Simulation summary

PBE+D3(BJ) predicts that Mo2S3Se5W2 [#8] has a calculated band gap of 0.76 eV.

PBEsol predicts that NbO6Zr2 [#71] has a calculated band gap of 0.00 eV.

PBEsol gives CdF6Pt [#148] a calculated band gap of 2.23 eV.

PBE0@PBE gives In2S3 [#167] a calculated band gap of 1.75 eV. In experiments on In2S3 (I41/amd), the band gap is 2.12 eV (powder, optical characterisation).

PBE predicts that YLuO3 [R3c] has a calculated band gap of 4.58 eV.

PBE predicts that TiTa2NbC4 [Cmmm] (-1.6% biaxial strain in the (001) plane) has a calculated band gap of 0.00 eV.

revPBE gives a sheet of BiSbI6 (+2% uniaxial strain along a shortest lattice vector) a calculated band gap of 2.29 eV.

GW (G0W0 from PBE) gives O6Pb2SnTi [#99] (at 12 GPa) a calculated band gap of 3.51 eV.